{"formula": "Ti₂LaBaO₅", "sg": "P4/mmm", "case": "hafnium-on-barium substitution, 1 in every 4 substituted", "xc": "HISS", "density of states within about 0.4 eV of the Fermi level [states/eV per atom]": 0.291}
{"formula": "SnGaTi₄", "sg": "P6̄m2", "case": "aluminum-on-gallium substitution, 1 in every 6 substituted", "xc": "r2SCAN", "density of states within about 0.4 eV of the Fermi level [states/eV per atom]": 0.881}
{"formula": "Hg₂MgTe₃", "sg": "Imm2", "case": "(100) facet, 9.2 Å slab", "xc": "LAK", "ionization energy [eV]": 5.36}
{"formula": "Cd₂MgSTe₂", "sg": "P3m1", "case": "(112̄0) facet, 8.8 Å slab", "xc": "HSEsol", "calculated smallest direct gap [eV]": 2.435}
{"formula": "PtAg₃F₇", "sg": "Cm", "case": "neutral missing fluorine atom (site 2 of 5), 33-site supercell", "xc": "vdW-DF-C09", "net spin moment of the cell [μB]": 1, "largest spin moment on one atom [μB]": 0.363}
{"formula": "Ca₆Si₂NF", "sg": "Fm3̄m", "xc": "PET-MAD-S 1.6 (machine-learned potential)", "bulk modulus [GPa]": 51}
{"formula": "NpSb2", "sg": "Cmce", "case": "(110) surface, 8.6 Å film", "xc": "SOGGA", "density of states within about 0.4 eV of the Fermi level [states/eV per atom]": 2.419, "spin polarisation near the Fermi level [%]": 81.19, "largest spin moment on one atom [μB]": 3.864}
{"formula": "ZrAuInTe₃", "sg": "Cmcm", "case": "(010) facet, 22.4 Å slab", "xc": "PBEsol", "surface energy [J/m²]": 0.15}
{"formula": "ZnAgHf", "sg": "I4mm", "case": "(110) facet, 10.8 Å slab", "xc": "LDA (VWN)", "density of states within about 0.2 eV of the Fermi level [states/eV per atom]": 0.710}
{"formula": "Bi₂RhY", "sg": "P4/nmm", "xc": "r2SCAN+SOC", "density of states within about 0.2 eV of the Fermi level [states/eV per atom]": 0.691}
{"formula": "monazite-type bismuth phosphate", "sg": "P2₁/c", "case": "silicon-on-phosphorus substitution, dopant: Si, 25%", "xc": "LC-ωPBE", "remark": "doubtful: the cells may be in different spin or electronic states, so their differences needn't come from the stated change", "calculated widest gap near the Fermi level [eV]": 7.028, "experimental value": "BiPO4 (P21/c): optical gap 3.8 eV (from a Tauc plot for an indirect gap, at an unstated temperature, by diffuse reflectance, on a powder)"}
{"formula": "tin disulfide", "sg": "I4₁/amd", "xc": "PBEsol0+SOC", "calculated widest gap near the Fermi level [eV]": 2.724, "calculated gap between filled and empty levels [eV]": 2.724, "experimental value": "SnS2 (P-3m1): band gap 2.28 eV (single crystal, 300 K, indirect, XPS and IPES)"}
{"formula": "MgCd2S2Te", "sg": "P3m1", "case": "(11-20) surface, 10.6 Å film", "xc": "PBEsol+D3", "electron affinity [eV]": 3.78}
{"formula": "Ni₃Ge", "case": "thin film exposing the (100) face, ≈9 Å thick, Ni → Pd substitution at the outermost Ni sites", "xc": "HSE06", "calculated band gap [eV]": 0.00}
{"formula": "CoSnGe", "sg": "F4̄3m", "case": "indium-on-germanium substitution, 1 in every 8 substituted", "xc": "r2SCAN", "lattice constant a [Å]": 5.924, "mean distance from the doped site to its 4 nearest neighbours [Å]": 2.648, "change in volume per atom [%]": 1.681}
{"formula": "AlPdSr₂", "sg": "R3m", "case": "(112̄0) facet, 13.1 Å slab", "xc": "HSE03", "calculated band gap [eV]": 0.00}
{"formula": "WV", "sg": "P4/nmm", "xc": "LDA", "density of states within about 0.2 eV of the Fermi level [states/eV per atom]": 0.849, "mean Fermi velocity [10⁵ m/s]": 5.161}
{"formula": "Au₅Ca₄Si₃", "sg": "Cm", "case": "germanium-on-silicon substitution (site 3 of 3), 1 in every 9 substituted", "xc": "PBEsol", "substitution energy [eV]": -0.09}
{"formula": "LaAlO3", "sg": "Imma", "xc": "HSE06+BSE", "refractive index at 589 nm with excitons": 2.145, "experimental value": "LaAlO3 (phase not stated): refractive index 4.98 (at 299792 nm, at 1 THz)"}
{"formula": "GaIn₄PSb₄", "sg": "Cm", "case": "(010) facet, 4.5 Å slab", "xc": "HISS", "calculated band gap [eV]": 1.90}
{"formula": "SnRh₂Y₃", "case": "thin film exposing the (101) face, roughly 10 angstroms thick, using the ordered phase's crystallographic axes, outermost rhodium atoms replaced by iridium", "xc": "HSE06", "density of states within about 0.2 eV of the Fermi level [states/eV per atom]": 0.442}
{"formula": "GaPdU", "sg": "P6̄2m", "xc": "SOGGA", "density of states within about 0.4 eV of the Fermi level [states/eV per atom]": 1.842, "spin polarisation near the Fermi level [%]": 66.09, "largest spin moment on one atom [μB]": 1.942}
{"formula": "Pb₇Se₆Te", "sg": "C2/m", "xc": "r2SCAN", "electron effective mass [electron masses]": 0.15}
{"formula": "Mo₈Ti", "sg": "C2/m", "case": "(010) facet, 4.4 Å slab", "xc": "PBEsol", "surface energy [J/m²]": 3.00}
{"formula": "Lu₃TeSe₂H₃", "sg": "R32", "xc": "PBEsol+D3(BJ)", "formation energy [eV per atom]": -1.37}
{"formula": "InSn₃Ge₁₁C₃", "sg": "P1", "case": "near configuration", "xc": "r2SCAN", "remark": "doubtful: the cells may differ in a second way, such as a distortion that only some of them made, so their differences needn't come from the stated change", "interaction energy of the pair (negative for attraction) [eV]": -0.144}
{"formula": "Mg2AlIn3Te8", "sg": "C2", "xc": "PET-OMAD-S (machine-learned potential)", "transverse speed of sound in a polycrystal [km/s]": 1.613, "elastic Debye temperature [K]": 165.6}
{"formula": "alpha-potassium octahydrotriborate", "case": "carbon-on-boron substitution (4-fold site), 1 in every 12 substituted", "xc": "PBEsol", "substitution energy [eV]": 1.48}
{"formula": "Mg3TiCo4", "sg": "P4/mmm", "xc": "PBEsol", "volume [Å³ per atom]": 12.9}
{"formula": "Rb2TiF5", "sg": "Immm", "case": "(100) surface, 10.0 Å film", "xc": "r2SCAN+D3(BJ)", "remark": "doubtful: it includes the strain energy of another functional's geometry", "surface energy [J/m²]": 0.49}
{"formula": "ZnAg₁₄Au", "sg": "Amm2", "case": "neutral missing silver atom (site 3 of 7), 32-site supercell", "xc": "SOGGA", "density of states within about 0.4 eV of the Fermi level [states/eV per atom]": 0.251}
{"formula": "Ni₆SiSb", "sg": "P4/mmm", "case": "germanium-on-antimony substitution, 1 in every 4 substituted", "xc": "r2SCAN", "density of states within about 0.4 eV of the Fermi level [states/eV per atom]": 0.592}